First-principles data

Q: What does PET-OMat-S (machine-learned potential) give for SrFeSiO2 (P4/mmm, No. 123) (remark: without LO-TO splitting)?
A: The top zone-centre optical mode is 419 cm^-1.

Task: estimate the DFT (LDA) result for ordered Ga1.5Al0.5O3 (R3, No. 146) (+2% (0001) biaxial strain, out-of-plane dimension fixed).
Answer: reciprocal of the direction-averaged inverse hole effective mass 1.538 m_e, E_strained − E_unstrained 13.37 meV atom⁻¹ and average in-plane stress (tensile positive) 11.09 GPa

Q: What does DFT (r2SCAN) give for nickel (Fm-3m, No. 225)?
A: The V/N is 10.5 Å³/atom.
In experiments on it, the volume is 10.94 Å³/atom (293 K, diffraction).

Q: What does PET-OMat-S (machine-learned potential) give for hcp La (P63/mmc) (+3% biaxial strain in the (0001) plane)?
A: The E_strained − E_unstrained is 6.589 meV atom⁻¹ and the average in-plane stress (tensile positive) is 0.873 GPa.

Task: estimate the DFT-PBEsol result for rutile MoO2 (P42/mnm).
Answer: D(E) averaged from about 0.2 eV below to about 0.2 eV above EF 0.526 states/eV per atom, spin polarization near the Fermi level 31.42 % and highest spin moment of any atom 1.658 μ_B

Q: What does DFT-PBE give for NaHSeO4 (P21/c) (+2.4% uniaxial strain along [001])?
A: The E_strained − E_unstrained is 0.509 meV atom⁻¹ and the longitudinal stress in uniaxial tension (+) or compression (−) is 0.554 GPa.

Q: What does DFT (LDA) give for WTaS3Te (P3m1, No. 156) (with the lattice vectors of WReS3Te)?
A: The D(E) averaged from about 0.2 eV below to about 0.2 eV above EF is 0.428 states/eV per atom.

Task: estimate the DFT-PBEsol result for a sheet of Ge4SeS7 (on the lattice of Sn4SeS7) (remark: doubtful).
Answer: electron affinity χ 5.99 eV